With r2SCANh, we obtain for MnPt (P4/mmm) a volume of 15 Å³/atom. In experiments on MnPt (P4/mmm), the volume is 13.79 Å³/atom (diffraction).
Calculations on rock-salt MgS with r2SCAN+D4 yield a volume of 17 Å³/atom. When it is measured, the volume is 17.61 Å³/atom (diffraction).
Calculations on CTGS (Ca3Ga3TaSi2O14) with PBE yield a lattice constant a of 8.210 Å and a lattice constant c of 5.023 Å. In experiments on it, a = 8.108, c = 4.985 Å (single crystal, 293 K, single-crystal X-ray diffraction).
Calculations on YbAgGe (P-62m) with vdW-DF-cx yield a volume of 20 Å³/atom. Experimentally, YbAgGe (P-62m) has a volume of 19.81 Å³/atom (diffraction).
With revPBE, we obtain for rock-salt RbI (Fm-3m) an isotropic shear modulus of 4.10 GPa, an isotropic Young's modulus of 10.3 GPa, an isotropic Poisson's ratio of 0.260, an elastic constant C11 of 15.3 GPa, an elastic constant C12 of 3.1 GPa and an elastic constant C13 of 3.1 GPa. Experimentally, it has a shear modulus of 4.9 GPa (polycrystal, 298 K), a Young's modulus of 13.04 GPa (NaCl structure, polycrystal, 298 K, Voigt-Reuss-Hill average of single-crystal constants, from single-crystal elastic constants), a Poisson's ratio of 0.31 (polycrystal, 298 K), a C11 of 25.73 GPa (NaCl type, single crystal, 298 K, adiabatic) and a C12 of 3.75 GPa (rock salt, single crystal).
With BEEF-vdW, we obtain for L12 LaPd3 a lattice constant a of 4.273 Å. In the lab, it shows a = 4.228 Å (diffraction).
With PBE0, we obtain for Sb2O5 (C2/c) a theoretical band gap of 3.1 eV. As measured, Sb2O5 (phase not stated) has a band gap of 3.0 eV (anodic passive film on the metal).
With B3LYP, we obtain for cubic BaZrO3 a theoretical band gap of 5.0 eV. Experiment gives it a band gap of 4.74 eV (cubic perovskite, UV-visible transmittance).
Calculations on LaRu4P12 (Im-3) with PBE0 yield a lattice constant a of 8.031 Å. When it is measured, a = 8.056 Å (filled skutterudite, Sn flux grown).
Calculations on MoF5 (C2/m) with BEEF-vdW yield a spin moment of Mo of 0.47 μB.
Calculations on α-MnAs with BEEF-vdW yield a spin moment of Mn of 3.31 μB and a spin moment of As of 0.14 μB. In the lab, it shows an ordered moment of 3.4 μB (NiAs type, for Mn) and an ordered moment of 0.23 μB (NiAs type, for As, induced, antiparallel to Mn moment, neutron diffraction).
Calculations on KAg11V4O16 (Pbca) with B3LYP yield a theoretical least direct gap of 2.84 eV.
With rVV10, we obtain for SrMgF4 (P21) a lattice constant a of 7.528 Å, a lattice constant b of 17.042 Å, a lattice constant c of 7.852 Å and a cell angle β of 104.98 degrees.
Calculations on diaspore (AlO(OH)) with r2SCAN yield a theoretical least direct gap of 6.63 eV.
Calculations on Zn2In2S5 (R3m) with optB88-vdW yield an energy of formation of -0.7 eV/atom.
With HSE06+D3, we obtain for Mn4Nb2O9 (P-3c1) (remark: D3 may have made this false; of the electrons alone, at long wavelengths) a refractive index of 2.16 and a birefringence of 0.0792.
Calculations on anti-ReO3 Cu3N with MS2 yield a volume of 13 Å³/atom. In experiments on it, the volume is 13.87 Å³/atom (diffraction).
Calculations on ErPt2 (Fd-3m) with r2SCAN yield a volume of 18 Å³/atom. Measurements on ErPt2 (Fd-3m) find a volume of 18.11 Å³/atom (diffraction).
With HSEsol, we obtain for NaSmP2S6 (P21/c) an energy of formation of -1.1 eV/atom.
With r2SCAN, we obtain for LiCuVO4 (Imma) a theoretical band gap of 1.1 eV. In the lab, it shows an optical gap of 2.15 eV (single crystal, along b, ellipsometry on cooling).
With r2SCAN+rVV10, we obtain for o-Fe7C3 (Pnma) a net moment of 1.5 μB/atom.
Calculations on CsErZnTe3 (Cmcm) with vdW-DF3-opt2 yield a volume of 35 Å³/atom. As measured, it has a volume of 35.01 Å³/atom (153 K, diffraction).
With r2SCAN+rVV10, we obtain for alpha-Fe2O3 a spin moment of Fe of 3.69 μB. Measurements on it find an ordered moment of 5 μB (α, corundum, for Fe, approximate, neutron diffraction).
With revPBE+D3, we obtain for NbAu2 (P6/mmm) a lattice constant a of 4.606 Å and a lattice constant c of 2.715 Å. Experimentally, it has a = 4.63, c = 2.73 Å (diffraction).
Calculations on trirutile NiTa2O6 (structure optimized with r2SCAN+U) with LC-ωPBE yield a theoretical band gap of 9.8 eV.
With optB88-vdW, we obtain for Cs2ZnGe3Te8 (P212121) a volume of 37 Å³/atom. As measured, it has a volume of 35.86 Å³/atom (293 K, diffraction).
Calculations on antifluorite Li2Te with r2SCANh yield an energy of formation of -1.2 eV/atom. Experimentally, Li2Te (Fm-3m) has a formation enthalpy of -85 kcal/mol (298 K).
With HSE06+D3, we obtain for ZnB12O14(OH)10 (P21/c) a volume of 9 Å³/atom. Measurements on ZnB12O14(OH)10 (P21/c) find a volume of 8.94 Å³/atom (296 K, diffraction).
With r2SCAN0, we obtain for BaPd(IO3)4 (P1) an energy of formation of -0.7 eV/atom.
With r2SCANh, we obtain for Ba2YInTe5 (Cmc21) a volume of 37 Å³/atom. Experimentally, it has a volume of 35.49 Å³/atom (153 K, diffraction).
With revTPSS, we obtain for PrRu4P12 (Im-3) an isotropic shear modulus of 102 GPa, an isotropic Young's modulus of 257 GPa, an isotropic Poisson's ratio of 0.253, an elastic constant C11 of 310 GPa, an elastic constant C12 of 105 GPa and an elastic constant C13 of 105 GPa.
With LDA, we obtain for chalcopyrite-type ZnGeP2 a bulk modulus of 89 GPa. In the lab, it shows a bulk modulus of 79 GPa (energy-dispersive x-ray diffraction in a diamond anvil cell).